According to DFT-r2SCAN, barium molybdate (Cmcm, orthorhombic) has a theoretical E<sub>g</sub> of 4.49 eV. Measurements on BaMoO4 (scheelite, I41/a) find an optical gap of 4.3 eV (powder, solid-state synthesis at 900 C, crystallite size 154 nm, UV-Vis absorption).
At the DFT-HSE06 level, SrPt<sub>3</sub>Ag<sub>2</sub> (P6/mmm, hexagonal) shows a density of states N(E) averaged over approximately E<sub>F</sub> ± 0.2 eV of 0.248 states/eV per atom.
According to G0W0+BSE, AlB<sub>2</sub>N<sub>3</sub> (P3m1, trigonal) (+2% (11-20) biaxial strain) has a refractive index at 589 nm including excitonic effects of 2.215.
At the DFT-r2SCAN level, chalcopyrite beryllium silicon nitride (external pressure of 5 GPa) shows a lowest zone-center optical phonon frequency (negative if imaginary) of 458.4 cm-1, a direction-averaged lattice contribution to the thermal conductivity at 300 K of 198.7 W/m-K, a κ<sub>L</sub> (⊥ c, 300 K) of 187.1 W/m-K, a κ<sub>ph</sub> ∥ c at 300 K of 221.8 W/m-K and a κ<sub>l</sub>,avg (300 K, no isotope scattering) of 208.7 W/m-K.
According to DFT-PBEsol, La<sub>2</sub>MgZnN (P4/mmm, tetragonal) (remark: without LO-TO splitting) has a maximum zone-center phonon frequency (no LO-TO splitting) of 536 cm-1.
At the WC level, gallium niobate (F-43m, cubic) (remark: without LO-TO splitting) shows a maximum zone-center phonon frequency (no LO-TO splitting) of 1007 cm-1.
At the r2SCANh level, Mg4TaNbN6 (Cm) (+0.8% biaxial strain in the (100) plane) shows a theoretical E<sub>g</sub> of 3.89 eV.
At the DFT-HSE06 level, In7AlN4P4 (P3m1) (remark: doubtful: it includes the strain energy of another functional's geometry) shows a heat of formation of 0.00 eV per atom.
At the r2SCAN-L level, BaMgAg2Te2F2 (P4mm) shows a theoretical direct band gap of 0.702 eV.
According to HISS, gallium vanadate (I-4, tetragonal) has a theoretical E<sub>g</sub> of 5.84 eV.
At the DFT-r2SCAN level, LaMgNi2Ga2 (P-3m1) (at 6 GPa) (remark: without LO-TO splitting) shows a maximum zone-center phonon frequency (no LO-TO splitting) of 332 cm-1.
At the DFT-PBEsol level, SrCu<sub>2</sub>Te<sub>2</sub> (I4/mmm, tetragonal) (uniaxial strain ε = +1.2% along [100]) shows a mean atomic volume of 23.6 Å³ per atom.
According to DFT-PBEsol, K4IClBr2 (I-4) (+1.5% biaxial strain in the (001) plane) has a unit-cell parameter a of 7.560 Å, a cell parameter along the c axis of 13.74 Å, a ρ of 2.024 g/cm³, a mean NN distance of 3.102 Å, a shortest Br–X distance (X in the first shell) of 3.149 Å and a largest Br–ligand distance in the first coordination shell of 3.181 Å.
At the rev-vdW-DF2 level, InAl3TeSe3 (Cm) (remark: doubtful) shows an electron effective mass m* of 0.36 mₑ.
At the DFT-PBEsol level, Hg<sub>3</sub>ZnSeTe<sub>3</sub> (Pmm2, orthorhombic) shows a lowest zone-center optical phonon frequency (negative if imaginary) of 19.86 cm-1.
According to DFT-PBEsol, Li2TaNbO6 (Imm2) has a mean atomic volume of 12.3 Å³ per atom.
According to rVV10, ZrTiSnS<sub>6</sub> (P3m1, trigonal) (uniaxial strain ε = +2% along [11-20]) has a longitudinal stress in uniaxial tension (+) or compression (−) of 2.207 GPa.
At the BLYP level, LaAgSb<sub>2</sub> (P4/nmm, tetragonal) shows a theoretical E<sub>g</sub> of 0.00 eV. In experiments on it, the band gap is 0 eV (a metal, no gap).
At the DFT (LDA) level, Hf<sub>2</sub>SnS<sub>3</sub>Se<sub>3</sub> (P3m1, trigonal) (+3% (0001) biaxial strain, out-of-plane dimension fixed) shows a strain energy of 17.58 meV/atom and a mean in-plane stress σ<sub>∥</sub> (positive = tensile) of 4.209 GPa.
According to DFT-PBEsol, Ca<sub>2</sub>NiPd (Fm-3m, cubic) (remark: without LO-TO splitting) has a maximum zone-center phonon frequency (no LO-TO splitting) of 221 cm-1.
At the DFT-HSE06 level, YScIn2N4 (P4/mmm) shows an electron effective mass m* of 0.11 mₑ.
According to EV93, aluminum phosphide (P4<sub>2</sub>/mnm, tetragonal) has a theoretical E<sub>g</sub> of 2.21 eV. As measured, AlP (F-43m) has a band gap of 2.45 eV (300 K, indirect).
According to HSE06+BSE, GaAl3N4 (Cm) has a refractive index at 589 nm including excitonic effects of 2.269.
According to LC-ωPBE, AlBP<sub>2</sub> (P3m1, trigonal) (external pressure of 10 GPa) has a mean atomic volume of 14.4 Å³ per atom.
At the PET-OMAD-S (machine-learned potential) level, WMoSiGe<sub>3</sub> (Cm, monoclinic) (remark: without LO-TO splitting) shows a maximum zone-center phonon frequency (no LO-TO splitting) of 343 cm-1.
According to r2SCAN+rVV10, zirconium molybdate (C2/c, monoclinic) (uniaxially strained by -2.25% along [001], zero transverse strain) has a strain energy of 4.248 meV/atom and a longitudinal stress in uniaxial tension (+) or compression (−) of -4.802 GPa.
At the DFT-r2SCAN level, SrCaAu<sub>2</sub>Sn<sub>2</sub> (P-3m1, trigonal) shows a density of states N(E) averaged over approximately E<sub>F</sub> ± 0.2 eV of 0.300 states/eV per atom, a direction-averaged Drude plasma frequency of 3.671 eV, a bare in-plane plasma frequency ω<sub>p</sub>,ab of 3.862 eV, an ω<sub>p</sub> ∥ c of 3.257 eV, a (ρλ)_avg over directions of 26.50 10⁻¹⁶ Ω m² and a resistivity–mean free path product in the basal plane of 25.07 10⁻¹⁶ Ω m².
At the DFT-PBEsol level, YCO (C2/m, monoclinic) shows a lowest zone-center optical phonon frequency (negative if imaginary) of 119.7 cm-1.
According to PET-OMAD-S (machine-learned potential), Al<sub>5</sub>P<sub>4</sub>Sb (R3m, rhombohedral) (-0.5% (0001) biaxial strain) has a mean atomic volume of 21.8 Å³ per atom.
At the DFT-r2SCAN level, CoIr<sub>3</sub>Sb<sub>4</sub>Te<sub>4</sub> (R3, rhombohedral) (-2.4% (0001) biaxial strain) shows a mean atomic volume of 21.2 Å³ per atom.
According to PET-OMat-S (machine-learned potential), Hf<sub>4</sub>InSnN<sub>2</sub> (P-6m2, hexagonal) has a modulus of rigidity (Hill average) of 73.47 GPa, an E<sub>Hill</sub> of 188.4 GPa, an elastic modulus C<sub>11</sub> of 231.7 GPa, an elastic modulus C<sub>12</sub> of 88.73 GPa, an elastic modulus C<sub>13</sub> of 109.3 GPa and an elastic modulus C<sub>33</sub> of 220.5 GPa.
At the DFT-PBEsol level, MgHgZn<sub>2</sub>Te<sub>4</sub> (R3m, rhombohedral) shows a mean atomic volume of 30.9 Å³ per atom.